Simulation summary

When AgAl2AuO4 (P-6m2, #187) is calculated with ωB97X, the calculated smallest direct gap is 6.947 eV. When GeLuTi (P4/nmm, #129) is calculated with r2SCAN meta-GGA, the energy of formation is -0.78 eV/atom. We ran DD-RSH-CAM on BaBiO6Sb (P312, #149) and found that its calculated band gap is 4.62 eV. When Al2IrTa2W3 (P4mm, #99) is calculated with BEEF-vdW, the density of states within about 0.2 eV of the Fermi level is 0.660 states/eV per atom. When CdPt5Sb (P4/mmm, #123) is calculated with TM, the density of states within about 0.2 eV of the Fermi level is 0.418 states/eV per atom. When Ag2Ba2S2Se (C2/m, #12) is calculated with HSE06 hybrid DFT (remark: without LO-TO splitting), the top optical phonon is 234 cm-1. We ran AFQMC on C6GeSi5 (Pmm2, #25) and found that its cohesive energy is 6.317 eV/atom. When La2Se2S (R-3m) is calculated with DSH, the calculated band gap is 3.19 eV. When CuPSSi (R3m, #160) is calculated with GGA-PBEsol, the elastic constant C44 is 43.59 GPa, the Poisson's ratio (Hill average) is 0.298, the longitudinal speed of sound in a polycrystal is 6.635 km/s, the transverse speed of sound in a polycrystal is 3.561 km/s and the elastic Debye temperature is 456.8 K. We ran optB88-vdW on CdKNaSn (F-43m, #216) and found that its calculated band gap is 0.00 eV. We ran r2SCAN+SOC on GaNiTi (P-62m, #189) (biaxially strained by -1% in the (10-10) plane) and found that its volume is 13.5 Å³/atom. As measured, unstrained GaNiTi (P-62m) has a volume of 14.08 Å³/atom (diffraction). We ran r2SCAN meta-GGA on MgZnGeO4 (Imma) and found that its hole mass (harmonic mean over directions) is 0.944 m_e and its highest zone-centre vibration of the computed cell is 715.2 cm⁻¹. We ran GGA-PBEsol on CHfInTi2 (P4/mmm, #123) and found that its bulk modulus is 157 GPa. When L12 CuPt3 is calculated with PET-OMat-S (machine-learned potential), the volume is 14.7 Å³/atom. We ran AM05+SOC on HfIr2Mg (Fm-3m, #225) and found that its volume is 15.7 Å³/atom. We ran SevenNet-l3i5 (machine-learned potential) on Ag4BNi2Ti2 (I4/mmm, #139) (remark: without LO-TO splitting) and found that its top optical phonon is 534 cm-1.